First-principles data

With DFT (PBEsol), we obtain for CdZnGe2Bi4 (space group I-4) (-1.5% biaxial strain in the (001) plane) a V/N of 32.3 Å³ per atom. Calculations on TiMo2Al (space group Ama2) with DFT (PBEsol) yield a bulk resistivity at room temperature of 114.4 μΩ-cm. Calculations on Ga₄NAs₂P (space group #160) with r2SCAN meta-GGA yield a V/N of 19.2 Å³ per atom. Calculations on BaPtZn (space group #194) (+2% uniaxial strain along [11-20]) with DFT (PBEsol) yield a theoretical band gap of 0.00 eV. With DFT (PBEsol), we obtain for Cs2RbSbF6 (space group R3) an arithmetic mean of the Voigt and Reuss shear moduli of 7.38 GPa, a Young's modulus (Voigt–Reuss–Hill average) of 19.92 GPa, a single-crystal elastic constant C11 of 38.78 GPa, a single-crystal elastic constant C12 of 24.41 GPa, a single-crystal elastic constant C13 of 14.05 GPa and a single-crystal elastic constant C33 of 25.58 GPa. With SevenNet-l3i5 (machine-learned potential), we obtain for WC-type NbN (space group P-6m2) a V/N of 11.1 Å³ per atom. Measurements on it find a volume of 10.44 Å³/atom (diffraction). With PET-OMat-S (machine-learned potential), we obtain for Be₂Zn₃Se₃TeS (space group #8) a B_0 of 61 GPa. Calculations on SrMgCd2Zn2 (space group P-3m1) with HSE06 hybrid DFT yield an electronic DOS in a window of about ±0.2 eV centered on the Fermi energy of 0.384 states/eV per atom. With DFT (PBEsol), we obtain for Al₃InN₂PAs (space group #8) an E_f of -0.35 eV per atom. Calculations on CaCd₂ZnSe₄ (space group #160) with MS0 yield a V/N of 29.0 Å³ per atom. With rev-vdW-DF2, we obtain for Ga3BP3As (space group Amm2) an electron effective mass of 0.25 m0. With r2SCAN meta-GGA, we obtain for Ti4PtPd (space group P4/mmm) a D_calc of 8.579 g cm⁻³, an avg. NN distance r_NN of 2.730 angstrom, a lattice parameter a of 3.126 angstrom, a c of 9.766 angstrom and a ⟨d_NN⟩ (Pt site, 8-fold coordination) of 2.722 angstrom.